Calculated properties

Formula; Space group; Case; Method; Remark; Result; experiment
orthorhombic Sc5C3As; #63; -; r²SCAN; -; ΔEf -0.85 eV per atom; -
MnF2; Fd-3m; -; r²SCAN+U; -; net magnetic moment μ 0.00 μB/atom; -
cubic TiTaCo6; #225; -; r²SCAN; -; "mass density 10.34 g/cm^3; energy relative to competing phases 47 meV/atom; cohesive energy per atom 5.23 eV per atom; Fermi-level density of states 0.86 per eV per atom"; -
TiGeSb2S6; P6322; (10-12) surface; r²SCAN+rVV10; perhaps lowered by a distortion; surface energy 0.24 J/m²; -
cubic ZrFeSb; #216; double counting: fixed, bands: r2scan, kelvin: 600; r²SCAN+DMFT at 600 K with a fixed double counting; -; percentage of magnetic-ion-derived states at the poorer edge of the DMFT gap Eg, reported as 0 if Eg is zero or set by a wide band 0.00 %; -
LiI; Fm-3m; -; the relaxation of a second structure type (r²SCAN+rVV10); -; "calculated Eg^KS(zinc-blende phase) − Eg^KS(initial phase) 0.00 eV; volume difference of the zinc-blende polymorph relative to the original structure 20.8 %"; -
triclinic Er8Mn7O24; #2; -; r²SCAN+U; -; ΔEf -3.07 eV per atom; -
orthorhombic YTi3N5; #52; -; r²SCAN; -; ΔEf -1.77 eV per atom; -
Nb2V4O9; P3c1; -; r²SCAN; -; "largest atomic magnetic moment 1.85 Bohr magnetons; magnetization 0.00 T; E(lowest non-FM order) − E(FM) -234 meV per magnetic atom"; -
hexagonal Rb2ThIrO6; #186; -; r²SCAN; the magnetic order is undecided; net magnetic moment μ 0.00 μB/atom; -
monoclinic Ba3HfSe5; #15; -; r²SCAN; -; V/N 31.8 Å³/atom; -
trigonal ordered AlGe0.75Si0.25Se; #156; -; r²SCAN+rVV10; the crystal is unstable; reaction energy for release of solid selenium 1.66 eV per Se atom; -
trigonal MgNi2Bi; #143; -; r²SCAN+rVV10; the magnetic order is undecided; "largest atomic magnetic moment 0.77 Bohr magnetons; magnetization 0.13 T; modulus of the electron spin polarization P(EF) 34 %; E(lowest non-FM order) − E(FM) 1 meV per magnetic atom"; -
orthorhombic MgB2C2; #58; -; diffusion Monte Carlo on cohesion (with LDA's fixed nodes, against r²SCAN); -; change in cohesive energy on going from DFT to diffusion QMC -0.15 eV per atom; -
monoclinic PbBi2MgO8; #3; -; r²SCAN; -; V/N 12.9 Å³/atom; -
hexagonal ScCo3B2; #191; -; r²SCAN; -; "mass density 6.67 g/cm^3; energy relative to competing phases 7 meV/atom; cohesive energy per atom 5.56 eV per atom; Fermi-level density of states 0.33 per eV per atom"; -
triclinic Cd5Mn2Fe8Ga6S28; #1; -; HSE06; -; calculated energy band gap 2.18 eV; -
orthorhombic LuFeSi; #62; -; r²SCAN; -; "largest atomic magnetic moment 2.56 Bohr magnetons; magnetization 0.00 T; modulus of the electron spin polarization P(EF) 0.00 %; E(lowest non-FM order) − E(FM) -42.6 meV per magnetic atom"; -
monoclinic ZnAu3GaSe4; #4; -; r²SCAN+rVV10; -; net magnetic moment μ 0.00 μB/atom; -
hexagonal Co2B; #180; -; r²SCAN; -; "largest atomic magnetic moment 1.47 Bohr magnetons; magnetization 1.23 T; modulus of the electron spin polarization P(EF) 72 %; E(lowest non-FM order) − E(FM) 65 meV per magnetic atom"; "Co2B (Al2Cu type, I4/mcm): saturation moment per atom 0.507 μB (bulk magnetic measurements); Co2B (tetragonal CuAl2-type, I4/mcm): ordered moment 0.8 μB (for Co)"
monoclinic Li5Cd4Al2VS12; #5; -; HSE06; -; calculated energy band gap 1.84 eV; -
orthorhombic LiMn2N3; #36; -; r²SCAN; -; "largest atomic magnetic moment 2.55 Bohr magnetons; magnetization 0.00 T; modulus of the electron spin polarization P(EF) 0.00 %; E(lowest non-FM order) − E(FM) -12 meV per magnetic atom"; -
monoclinic La2HfO5 (3 1 -1) surface; #15; -; r²SCAN; -; surface energy 1.09 J/m²; -
hexagonal Al2MoO5; #194; -; r²SCAN; -; ΔEf -2.68 eV per atom; -
KLi4Ba3H11; P212121; -; r²SCAN; -; V/N 13.6 Å³/atom; -
tetragonal VMn4B3; #140; -; r²SCAN; -; V/N 9.4 Å³/atom; -
tetragonal MnAs2O4; #135; -; HSEsol; -; net magnetic moment μ 0.00 μB/atom; -
Ta5N3; P31m; -; r²SCAN; -; ΔEf -1.03 eV per atom; -
monoclinic Fe2TaAl; #8; -; r²SCAN; -; "shear modulus of elasticity 97 GPa; Young's modulus of elasticity 244 GPa"; -
hexagonal Tm2S3; #193; -; r²SCANh; 4f levels left out; calculated smallest valence-to-conduction band separation at the same k-point 2.55 eV; -
monoclinic Ir2Zn3Sn5; #4; -; r²SCAN; -; V/N 20.6 Å³/atom; -
In2SiSe5; P21/c; -; r²SCAN+rVV10; -; net magnetic moment μ 0.00 μB/atom; -